DFT results

When Hg5BeS4Te2 (space group P3m1) is calculated with r²SCAN, the volumetric mass density is 7.151 g/cm3, the average nearest-neighbor distance is 2.510 Å, the cell parameter a is 4.220 Å and the mean distance between the mercury site and the 4 closest atoms is 2.636 Å.

When NiCsO2 (space group Cmcm) (FM state) is calculated with r²SCAN, the total magnetic moment per atom is 0.2 μB/atom.

When C6H9N3S2 (space group P21) is calculated with rVV10, the shortest C nearest-neighbour distance is 1.084 Å and the longest C–X distance (X = first-shell neighbor) is 1.694 Å.

We ran PET-OMAD-S+D3(BJ) (machine-learned potential) on AsS2 (space group C2/m) (remark: doubtful: it relaxed to a cell whose proportions differ from the given one's by over 8%) and found that its cell volume per atom is 20 A^3/atom.

We ran GGA-PBEsol on Zn8PbHgSe6Te4 (space group C2) and found that its calculated band gap is 0.5 eV.

When Bi4GaIn3 (space group R-3m) is calculated with MACE-MPA-0 (machine-learned potential), the cell volume per atom is 30 A^3/atom.

When MoSe2 (space group C2/m) is calculated with optPBE-vdW, the cell volume per atom is 22 A^3/atom.

We ran GGA-PBEsol on GaCuMg2Se4 (space group I-4) (pressurized to 4 GPa) and found that its cell volume per atom is 22 A^3/atom.

We ran HSEsol on Hf3TiBi2As2 (space group P3m1) and found that its density of states within about 0.2 eV of the Fermi energy is 0.206 states/eV per atom.

When Pd6FeHf (space group P4/mmm) (-0.8% equibiaxial strain in (001)) is calculated with r2SCAN+rVV10, the total magnetic moment per atom is 0.6 μB/atom.

We ran GLLB-SC on ZnCd6MgS8 (space group P-42m) (pressurized to 4 GPa) and found that its CBM effective mass is 0.20 m0.

We ran LDA on Sb2S2Se (space group R-3m) (remark: doubtful: it relaxed to a cell whose proportions differ from the given one's by over 8%) and found that its bulk elastic modulus is 52 GPa.

We ran r²SCAN on Ga2La (space group Fd-3m) and found that its bulk elastic modulus is 71 GPa.

We ran GGA-PBEsol on chalcopyrite cadmium tin phosphide (+2% equibiaxial strain in (100)) and found that its E_strain is 4.809 meV atom⁻¹ and its ⟨σ∥⟩ (tension positive) is 1.570 GPa.

When Fe4Si3Ge3 (space group C222) (uniaxially strained by +1.5% along [001], zero transverse strain) is calculated with r²SCAN, the calculated band gap is 0.3 eV.

When NbTaSi2P2 (space group Pm) is calculated with mBEEF (remark: doubtful: it includes the strain energy of another functional's geometry), the E_form is -0.2 eV atom⁻¹.

When Ba2MgBi2 (space group Cmc21) (-2.4% uniaxial strain along [010]) is calculated with r2SCAN+rVV10, the calculated band gap is 0.8 eV.

We ran WC on aluminum sulfide (Al2S3) (space group I41md) (constrained to the Al2Se3 lattice) and found that its CBM effective mass is 0.33 m0.

We ran GGA-PBEsol on Cu2ZnSnS4 (space group Pmn21) (+1.2% biaxial strain in the (010) plane) and found that its cell volume per atom is 20 A^3/atom. Experimentally, unstrained Cu2ZnSnS4 (I-4) has a volume of 20.02 Å³/atom (293 K, diffraction).

When ZrVCN (space group R3m) is calculated with TPSS, the cell volume per atom is 11 A^3/atom.

When AuGeSb (space group F-43m) is calculated with OFR2, the density of states within about 0.2 eV of the Fermi energy is 0.268 states/eV per atom and the avg. Fermi velocity vF is 7.583 10⁵ m/s.

When GaCuDy2 (space group P4/mmm) is calculated with SevenNet-l3i5 (machine-learned potential) (remark: not the ground state), the lowest zone-center optical phonon frequency (negative if imaginary) is 54.73 cm⁻¹.

When Zr2SrBaO6 (space group R3m) is calculated with SevenNet-0 (machine-learned potential), the E_form is -3.2 eV atom⁻¹.

We ran HSE06+D3(BJ) on C2H9N4S4P (space group Cc) (remark: doubtful: it includes the strain energy of another functional's geometry) and found that its E_form is -0.3 eV atom⁻¹.